Computed values

| formula | symmetry | case | method | remark | result | lab value |
|---|---|---|---|---|---|---|
| Zr6CO | P312 | - | SCAN | doubtful: it includes the strain energy of another functional's geometry | formation enthalpy -1.05 eV atom⁻¹ | - |
| SnCuO2 | P4mm, #99 | sheet, 3 layers | PBE+D3(BJ) | doubtful | WF 5.14 eV | - |
| LiPd2Sn | Fm-3m | - | r2SCAN | - | lattice constant a 6.294 Å | a = 6.264 Å (Heusler L21, 300 K, powder XRD) |
| α-cristobalite-like CO2 | - | - | PBEsol | - | atomic volume 7.5 Å^3/atom | CO2 (Pa-3): volume 14.82 Å³/atom (150 K, diffraction) |
| hexagonal Gd2O3 | P-3m1 | (0001) surface, 17.9 Å film | PBE | - | γ_surf 0.71 J m-2 | - |
| Cs2ZrI6 | Fm-3m | (111) surface, 6.7 Å film | WC | - | theoretical smallest valence-to-conduction band gap at the same k-point 1.964 eV | - |
| ScVB2 | P21/m | (010) surface, 4.6 Å film | r2SCAN+rVV10 | doubtful: it includes the strain energy of another functional's geometry | γ_surf 2.83 J m-2 | - |
| HFeSe2 (010) surface | Pnnm, #58 | 5.9 Å film | LDA | doubtful: it includes the strain energy of another functional's geometry | γ_surf 0.85 J m-2 | - |
| 1T-TiTe2 | P-3m1, #164 | I_Te center, 1 in 18 | LDA | doubtful: it includes the strain energy of another functional's geometry | energy of substitution -0.75 eV | - |
| SiO2 (100) surface | Pna2_1, #33 | 10.3 Å film | PBEsol | doubtful: it includes the strain energy of another functional's geometry | γ_surf 2.04 J m-2 | SiO2 (amorphous): mean surface energy 0.259 J/m² (296 K, heat of solution) |
| Ti2N2O (010) surface | Cmc2_1, #36 | 9.1 Å film | PW91 | - | conduction band minimum below the vacuum level 2.41 eV | - |
| Cu2InGaSe4 | I-42m | - | PBE | doubtful: it includes the strain energy of another functional's geometry | ΔE_mix vs. P-4m2 CuInSe2 and P-4m2 CuGaSe2 -1.293 meV atom⁻¹ | - |
| omega-phase Ti (0001) surface | - | 9.3 Å film | PET-OMat-S (machine-learned potential) | - | γ_surf 1.77 J m-2 | Ti (phase not stated): mean surface energy 1.7 J/m² (high temperature, printed temperature unit doubtful) |
| PbSnSTe | R3m, #160 | - | PBE | - | formation enthalpy -0.39 eV atom⁻¹ | - |
| Bi2RuFeO6 | R3, #146 | V_Bi[0] center (site 1 of 2), 30-atom cell, from the pure elements | PBE | not the ground state; doubtful | E_form 0.87 eV | - |
| ZrFePdSi2 (100) surface | I-4m2, #119 | 7.7 Å film | PBE | doubtful | WF 4.33 eV | - |
| PbSiC2 | R3m, #160 | Bi_Pb center, under -1% of biaxial strain in the (0001) plane (on the ordered crystal's own axes), 25% Bi | PBE | - | theoretical occupied-unoccupied gap 0.000 eV | - |
| monoclinic BaBiO3 | C2/m, #12 | N_O center (3-fold site), 16.7% N | r2SCAN | - | average DOS within approximately ±0.4 eV of the Fermi level 0.123 states/eV per atom | - |
| Ga4GeS8 | C2/m | (110) surface, 3.5 Å film | HSEsol | doubtful: the cells may differ in a second way, such as a distortion that only some of them made, so their differences needn't come from the stated change | VBM depth below vacuum 7.07 eV | - |
| Li3AlGa2S6 | C2, #5 | sheet, 1 layer | r2SCAN+D3(BJ)-ATM | - | VBM depth below vacuum 7.30 eV | - |
| ilmenite-type ZnGeO3 | R-3 | B substituting for Zn, 1 in 8 | PBE | - | energy of substitution 0.53 eV | - |
| CaCu2Pt3 | Cmmm, #65 | - | WC | - | average DOS within approximately ±0.4 eV of the Fermi level 0.623 states/eV per atom | - |
| hcp Ru | P63/mmc | (0001) surface, 4.2 Å film | r2SCAN | - | average DOS within approximately ±0.2 eV of the Fermi level 1.258 states/eV per atom | - |
| HfSn2SiO8 | Cmm2, #35 | V_O[0] center (site 1 of 4), 24-atom cell, from the pure elements | PBE | - | E_form 3.75 eV | - |
| Mg5HgSTe3Se2 | Cm, #8 | - | PBE | doubtful: it includes the strain energy of another functional's geometry | ΔE_mix vs. Cm Mg5HgSTe5 and Cm Mg5HgSSe5 13.12 meV atom⁻¹ | - |
| CdHgSe2 | P3m1 | (11-20) surface, 6.5 Å film | PBEsol | - | theoretical energy band gap 1.39 eV | - |
| Hf6ZrN7 | C2/m, #12 | Cl_N center (site 1 of 4), 14.3% Cl | r2SCAN | - | average DOS within approximately ±0.4 eV of the Fermi level 0.266 states/eV per atom | - |
| MgZn3O4 | Cm, #8 | Mn_Zn center (site 3 of 3), 1 in 18 | r2SCAN | - | total spin magnetic moment of the cell 5 Bohr magnetons; largest on-site spin moment 3.973 Bohr magnetons | - |
| YInB2N4 | Cm | (010) surface, 5.8 Å film | PBEsol | doubtful: it includes the strain energy of another functional's geometry | γ_surf 0.88 J m-2 | - |
| Sc2Te3 | R-3m, #166 | sheet, 3 layers | LDA | - | conduction band minimum below the vacuum level 5.16 eV | - |
| D022 VNi3 | - | - | PBE | doubtful: it includes the strain energy of another functional's geometry | formation enthalpy -0.23 eV atom⁻¹ | - |
| MgZn2O3 | P3m1 | - | PBE | - | lattice constant a 3.294 Å; unit cell dimension c 15.75 Å | - |